Computed values

RbLiCdS₂ in #119 was studied in hybrid DFT (HSE06), where its ΔH_f equals -1.1 eV per atom.
BeHgMg₂Se₄ in #160 was studied in MACE-MPA-0 (machine-learned potential), where its ΔH_f equals -0.8 eV per atom.
Pt₅In in #189 was studied in PET-OMat-S (machine-learned potential), where its ΔH_f equals -0.2 eV per atom.
Within DFT (PBEsol), ScAgTe₂ in #160 is found to have a ΔH_f of -0.8 eV per atom.
BaPtAl₂ in #160 was studied in WC (remark: doubtful: it includes the strain energy of another functional's geometry), where its ΔH_f equals -0.7 eV per atom.
Within SCAN+rVV10, ZrTiNi₂Ge₄ in #99 (remark: doubtful: it includes the strain energy of another functional's geometry) is found to have a ΔH_f of -0.6 eV per atom.
BaCdO₂ in #62 was studied in DFT (LDA) (remark: doubtful: it includes the strain energy of another functional's geometry), where its ΔH_f equals -2.1 eV per atom.
ZnGeSe₂ in #156 was studied in rev-vdW-DF2, where its ΔH_f equals -0.4 eV per atom.
Within hybrid DFT (HSE06), titanium trialuminide (TiAl₃) in #123 is found to have a ΔH_f of -0.2 eV per atom. When TiAl3 (I4/mmm) is measured, the formation enthalpy is -148 kJ/mol (at 298 K, by direct reaction calorimetry).
In₃AlAsSb₃ in #156 was studied in hybrid DFT (HSE06), where its ΔH_f equals -0.2 eV per atom.
LiRhTe₂ in #164 was studied in SCAN+rVV10, where its ΔH_f equals -0.7 eV per atom.
Within hybrid DFT (HSE06), VPt2Se4Te2 in C2/m (remark: doubtful: it includes the strain energy of another functional's geometry) is found to have a ΔH_f of -0.5 eV per atom.
Within DFT (PBEsol), CuAu₂AsS₄ in #121 is found to have a ΔH_f of 0.0 eV per atom.
Within DFT (LDA), MgZn3Te2SSe in Amm2 is found to have a ΔH_f of -0.7 eV per atom.
Within rVV10, PdGe₂TeS₄Se in #1 is found to have a ΔH_f of -0.3 eV per atom.
Within PET-OMat-S (machine-learned potential), Na₂LaBiTe₃S in #6 is found to have a ΔH_f of -1.1 eV per atom.
WTaNbRu₃ in #99 was studied in r2SCAN+rVV10, where its ΔH_f equals -0.1 eV per atom.
ZrTaSn in #129 was studied in optB88-vdW, where its ΔH_f equals -0.3 eV per atom.
Within SCAN+rVV10, Al₄P₃As in #166 is found to have a ΔH_f of -0.4 eV per atom.
Within DFT (PBEsol), WNb₂Al in #123 is found to have a ΔH_f of -0.1 eV per atom.
Mg4ZnTe5 in I-4m2 was studied in SCAN+rVV10, where its ΔH_f equals -0.9 eV per atom.
Within r2SCAN+rVV10, NiAlO₃ in #148 is found to have a ΔH_f of -2.2 eV per atom.
LaCuGe₂Si in #107 was studied in MS0 (remark: doubtful: it includes the strain energy of another functional's geometry), where its ΔH_f equals -0.4 eV per atom.
Pb₆Se₅ in #12 was studied in DFT (PBEsol), where its ΔH_f equals -0.4 eV per atom.